DFT results

At the r²SCAN+D4 level, a 2D sheet of copper chloride CuCl2 (+2.4% uniaxial strain in its plane, at right angles to a shortest lattice vector, other dimensions held) shows a highest spin magnetic moment among all atomic sites of 0.550 μB.
According to r2SCAN, the strontium iridium oxide Sr2IrO4 in #123 has a highest spin magnetic moment among all atomic sites of 1.681 μB. In experiments on Sr2IrO4 (tetragonal layered perovskite, I41/acd), the ordered moment is 0.208 μB (single crystal, for Ir, 4 K, single-crystal neutron diffraction).
According to r2SCAN, the copper nickel oxide Cu2NiO2 in #15 (spins parallel) has a highest spin magnetic moment among all atomic sites of 1.528 μB.
According to LDA+U, the lithium manganese chloride Li2MnCl4 in #82 has a highest spin magnetic moment among all atomic sites of 4.543 μB.
According to HSE06, Ca4RuO6 in R-3c (-2.4% uniaxial strain along [0001], other dimensions held) has a highest spin magnetic moment among all atomic sites of 1.552 μB.
According to HSE03, NpBr3 in P63/m (+0.8% biaxial strain in the (0001) plane) has a highest spin magnetic moment among all atomic sites of 3.970 μB, a total energy per atom referenced to zero strain of 0.266 meV/atom and an avg. in-plane stress (+ = tension) of 0.226 GPa.
According to LDA, the vanadium indium fluoride VInF3 in #221 has a highest spin magnetic moment among all atomic sites of 2.042 μB.
At the HSE06 level, HfTi2VO8 in C222 (+1.6% biaxial strain in the (100) plane) shows a highest spin magnetic moment among all atomic sites of 0.955 μB.
According to r2SCAN, the ruthenium silver fluoride RuAgF6 in #163 (at 20 GPa) has a highest spin magnetic moment among all atomic sites of 1.622 μB.
According to r²SCAN+rVV10, cubic perovskite NiTlF3 (+1% biaxial strain in the (110) plane) has a highest spin magnetic moment among all atomic sites of 1.742 μB.
According to HSE06, NiBa2Ge2O7 in #113 has a highest spin magnetic moment among all atomic sites of 1.734 μB.
According to PBEsol+U, the strontium copper fluoride Sr2CuF6 in #64 has a highest spin magnetic moment among all atomic sites of 0.739 μB.
According to PBEsol, CrRuP in Pnma (at 5 GPa) has a highest spin magnetic moment among all atomic sites of 2.233 μB and a median of the energy distribution of optical transitions of 1.405 eV.
At the PBE+U level, Eu3Si6N4O9 in #143 shows a highest spin magnetic moment among all atomic sites of 6.740 μB.
At the HSE06 level, the titanium manganese oxide TiMnO3 in #161 (remark: not the ground state) shows a highest spin magnetic moment among all atomic sites of 4.554 μB. In experiments on it, the ordered moment is 3.9 μB (for Mn, at 2 K, by neutron diffraction).
According to mTASK, the zinc rhodium fluoride ZnRhF6 in #148 has a highest spin magnetic moment among all atomic sites of 0.845 μB.
At the PBEsol+U level, the potassium manganese chloride KMnCl3 in #221 (-3% biaxial strain in the (111) plane) shows a highest spin magnetic moment among all atomic sites of 4.530 μB, a total energy per atom referenced to zero strain of 8.303 meV/atom and an avg. in-plane stress (+ = tension) of -1.821 GPa. When unstrained KMnCl3 (orthorhombic, Pnma) is measured, the ordered moment is 3.78 μB (for Mn, 1.4 K).
At the HSE12s level, the chromium platinum telluride CrPt3Te8 in #12 shows a highest spin magnetic moment among all atomic sites of 3.367 μB.
According to HSE06, the magnesium manganese oxide MgMnO3 in #63 (remark: not the ground state) has a highest spin magnetic moment among all atomic sites of 2.704 μB. Experimentally, MgMnO3 (R-3) has an ordered moment of 2.527 μB (for Mn, 3 K, powder neutron diffraction).
At the B1WC level, HgMn2Zn2STe4 in P1 shows a highest spin magnetic moment among all atomic sites of 4.436 μB.
According to PBEsol, Ca2CoO3 in C2/m (remark: not the ground state) has a highest spin magnetic moment among all atomic sites of 2.458 μB.
At the HSE06 level, the rubidium chromium iodide RbCrI3 in #12 (spins alternating (001) planes) shows a highest spin magnetic moment among all atomic sites of 3.698 μB.
At the PBEsol level, the sodium manganese fluoride Na2MnF6 in #162 (spins alternating (11-20) planes) shows a highest spin magnetic moment among all atomic sites of 2.488 μB and an energy relative to the FM-initialized state of -0.31 meV per Mn atom.
At the LAK level, Cd3MnMg4S4Te4 in #8 (+4.5% uniaxial strain along [010]) shows a highest spin magnetic moment among all atomic sites of 4.434 μB.